Task: estimate the DFT (r2SCAN) result for Zr5C4N in Immm.
Answer: volume 13 Å³ per atom

Q: What does DFT-PBEsol give for RbAg3Br6 in P1?
A: The lattice constant a is 7.126 Å, the lattice constant b is 7.134 Å and the lattice constant c is 7.228 Å.

Q: What does TASK give for the (010) surface of MgZn4O5 in Immm (6.4 Å film)?
A: The calculated smallest direct gap is 2.694 eV.
As measured, Zn0.8Mg0.2O (alloy, Fm-3m) has a smallest direct gap of 4.73 eV (film, abstract says band gap).

Q: What does DFT-PBEsol give for Y8FeSb3Te2Se2 in C2/m?
A: The energy of formation is -1.2 eV per atom.

Task: estimate the DFT (r2SCAN) result for RbMgAuTe2 in Cmme (remark: doubtful).
Answer: mean electron mass 0.36 electron masses

Q: What does hybrid DFT (HSE06) give for a neutral palladium-on-yttrium antisite in YPd4Al3 in R-3m (cell size N_atoms = 32)?
A: The density of states within about 0.4 eV of the Fermi level is 0.306 states/eV per atom.

Q: What does DFT (r2SCAN) give for RuNi3Al4 in P4/mmm?
A: The volume is 12 Å³ per atom.

Task: estimate the DFT (r2SCAN) result for FeCo2Ni2 in I4mm.
Answer: density of states within about 0.2 eV of the Fermi level 0.801 states/eV per atom, spin polarisation near the Fermi level -63.81 %, shear modulus (Hill average) 81.32 GPa, Young's modulus (Hill average) 215.8 GPa, elastic constant C11 376.7 GPa and elastic constant C12 80.26 GPa

Q: What does HSE12 give for the (010) surface of Ba3WO6 in C2/m (6.1 Å film)?
A: The calculated smallest direct gap is 3.953 eV.

Task: estimate the hybrid DFT (HSE06) result for Cu2HgGeSSe3 in Cm.
Answer: calculated smallest direct gap 0.627 eV and hole mass (harmonic mean over directions) 0.234 m_e

Task: estimate the rSCAN result for the RuAsTe (001) surface in P21/c (slab thickness = 14.7 Å).
Answer: calculated band gap 0.0 eV

Task: estimate the DFT-PBEsol result for V3NbCo2 in P4/mmm.
Answer: density of states within about 0.4 eV of the Fermi level 1.394 states/eV per atom, spin polarisation near the Fermi level 12.34 % and largest spin moment on one atom 0.841 μB

Task: estimate the DFT-PBEsol result for the (010) surface of LaNi2Zn5 in Immm (10.8 Å film).
Answer: density of states within about 0.2 eV of the Fermi level 0.511 states/eV per atom

Q: What does hybrid DFT (HSE06) give for Mn substituting for Mo in Mo2GaC MAX phase in P63/mmc (1 in 16)?
A: The substitution energy is 0.1 eV.

Q: What does DFT-PBEsol give for a neutral tin-on-magnesium antisite in Mg2RuSn in P63/mmc (cell size N_atoms = 32) (remark: doubtful: the average over energy may be far from the value at the Fermi level itself, and can even change the other way)?
A: The density of states within about 0.4 eV of the Fermi level is 0.567 states/eV per atom.

Task: estimate the HSE12 result for Sb substituting for Se (site 2 of 4) in InGa3Se4 in Pmm2 (1 in 16).
Answer: calculated gap between filled and empty levels 0.000 eV

Q: What does DFT (r2SCAN) give for cadmium on the tin site (site 1 of 8) in AuCuSn2 in P3m1 (site fraction 1/24)?
A: The lattice constant a is 4.246 Å, the lattice constant c is 21.15 Å, the mean distance from the doped site to its 6 nearest neighbours is 2.804 Å and the change in volume per atom is -0.268 %.

Task: estimate the OFR2 result for a neutral Hf vacancy in ScHfN2 in R-3m (28-atom cell).
Answer: density of states within about 0.4 eV of the Fermi level 0.160 states/eV per atom

Task: estimate the r2SCAN+SOC result for TaPd2 in Immm.
Answer: density of states within about 0.4 eV of the Fermi level 0.556 states/eV per atom

Task: estimate the DFT-PBEsol result for HfZr2N in R-3m.
Answer: density of states within about 0.4 eV of the Fermi level 0.966 states/eV per atom

Q: What does DFT-PBEsol give for bismuth on the selenium site (site 1 of 3) in Mg2Cd3Se5 in I-4m2 (site fraction 1/25)?
A: The substitution energy is 2.7 eV.

Q: What does rVV10 give for a sheet of Pt3NiO8 in R-3m (layer count 2)?
A: The cleavage energy is 0.5 J/m².

Q: What does PET-OMat-S+D3(BJ) (machine-learned potential) give for Sb2SSe2 in R-3m?
A: The shear modulus (Hill average) is 18.54 GPa, the Young's modulus (Hill average) is 47.72 GPa, the elastic constant C11 is 78.11 GPa, the elastic constant C12 is 27.29 GPa, the elastic constant C13 is 26.12 GPa and the elastic constant C33 is 39.87 GPa.

Q: What does r2SCAN+D3(BJ)-ATM give for cadmium on the copper site in Cu2ZnI4 in I-42m (site fraction 1/10)?
A: The net spin moment of the cell is 1 μB and the largest spin moment on one atom is 0.389 μB.

Task: estimate the DFT-PBEsol result for HfTi2Cr2N5 in R3m.
Answer: density of states within about 0.4 eV of the Fermi level 0.472 states/eV per atom, spin polarisation near the Fermi level 24.27 % and largest spin moment on one atom 2.178 μB

Task: estimate the DFT (r2SCAN) result for the V2W (10-10) surface in P63/mmc (slab thickness = 12.7 Å).
Answer: mean distance to the nearest neighbour 2.504 Å, distance between the film's outermost nuclei 11.58 Å and shortest distance between two atoms 2.111 Å

Task: estimate the DFT (r2SCAN) result for a (100) film of Ta4N5 (about 14 Å thick, with C for the outermost N).
Answer: density of states within about 0.2 eV of the Fermi level 0.285 states/eV per atom

Task: estimate the BLYP result for Fe5Al4Si in P4/mmm.
Answer: density of states within about 0.2 eV of the Fermi level 1.018 states/eV per atom, spin polarisation near the Fermi level -49.00 % and largest spin moment on one atom 0.711 μB

Q: What does DFT (r2SCAN) give for Sc2Mn2SiGe in Pmn21 (remark: not the ground state)?
A: The mean distance from Ge to its 9 nearest neighbours is 2.726 Å.

Task: estimate the DFT-PBEsol result for Se substituting for Sb in K2Pb2AsSb in P3m1 (1 in 4) (remark: doubtful).
Answer: substitution energy -0.7 eV

Q: What does DFT (r2SCAN) give for Ti2V2C3 in C2/m (remark: doubtful: it includes the strain energy of another functional's geometry)?
A: The energy of formation is -0.9 eV per atom.

Q: What does DFT (r2SCAN) give for bromine on the iodine site in BaTeI in C2/m (site fraction 1/10)?
A: The lattice constant a is 8.283 Å, the lattice constant b is 16.26 Å, the lattice constant c is 4.905 Å, the mean distance from the doped site to its 4 nearest neighbours is 3.389 Å and the change in volume per atom is -1.030 %.